Computed values

SrPt4Ga2 [P4_2/mnm, No. 136]; OFR2 (remark: doubtful: it includes the strain energy of another functional's geometry); formation enthalpy: -0.76 eV/atom
La2Pd2SiAs [P-6m2], (11-20) surface, 4.3 Å film; DFT-HSE06; DOS near E_F (about ±0.2 eV): 0.551 states/eV per atom
(010)-oriented Mg2HgSe3 surface [Cc, No. 9], 19.1 Å slab; DFT-HSE06; ionization potential (IP): 6.58 eV
BaPt2In [R-3m, No. 166]; DFT-PBEsol; formation enthalpy: -0.63 eV/atom
PdSe6Br2 [P-1], S substituting for Br, 1 in 6; r2SCAN+D3(BJ); substitutional energy: 1.10 eV
Ba2Au4ZnGe3 [P-4m2], neutral Zn-on-Au antisite (site 2 of 3), 30-atom cell, from the pure elements; r2SCAN+SOC (remark: doubtful: it includes the strain energy of another functional's geometry); formation energy: 0.18 eV
(100)-oriented Sr2CuGaO3S surface [P4/nmm, No. 129], 7.7 Å slab; DFT-HSE06; calculated energy band gap: 1.23 eV; vs measured: bulk Sr2CuGaO3S (P4/nmm): band gap = 2.43 eV (powder, diffuse reflectance)
A15 V3Ir, Ge at the Ir position (Ge_Ir), site fraction 1/8; MS-B86bl (remark: doubtful: it includes the strain energy of another functional's geometry); substitutional energy: 0.87 eV